formula	symmetry	case	experiment	method	volume [Å³ per atom]
CsZr2V3O12	#167	-	-	PBEsol	17
MnFeIrO4	#74	-	-	r2SCAN	11
cubic Laves phase YNi2	-	no spin	YNi2 (Fd-3m): volume 15.36 Å³/atom (diffraction)	PBE	15
ordered Na0.5Li1.5SO4	#1	-	-	HSE06	12
GdRu6SnC2	Fm-3m	-	-	r2SCAN	14
ThZrCl8	#5	-	-	r2SCAN+rVV10	27
CrNiRh	#51	-	-	r2SCAN	13
orthorhombic mercury monoxide	-	-	volume 16.07 Å³/atom (diffraction)	r2SCAN+D4	16
orthorhombic MnCoSi	-	-	volume 12.27 Å³/atom (diffraction)	r2SCAN+rVV10	12
Cu2Mn3O8	#12	-	volume 10.04 Å³/atom (diffraction)	PBE	10
YMnCo4	#216	-	-	r2SCAN	14
MgMn2CrSe4	#23	-	-	PBE	25
WCoSi	#62	no spin	-	r2SCAN	12
paraelectric tin hexathiohypodiphosphate	-	-	volume 22.66 Å³/atom (diffraction)	r2SCAN+rVV10	25
NaFe2CuAs2	#129	-	-	r2SCAN	16
Ba2CrO3I	#129	-	-	r2SCAN+rVV10	20